- CaAl2HfO6 (space group #44): PBEsol V/N 10 A^3/atom
- Re3Fe3Pt2 (space group #38), -1.5% [001] uniaxial strain: PBEsol magnetic moment 0.4 μB per atom
- LaAgOTe (space group P3m1): PBE (remark: without LO-TO splitting) highest phonon wavenumber at q = 0 (without LO–TO splitting) 316 cm⁻¹
- willemite-II Si3N4: SevenNet-0 (machine-learned potential) V/N 10 A^3/atom; vs observed: Si3N4 (P63/m): volume 10.39 Å³/atom (200 K, diffraction)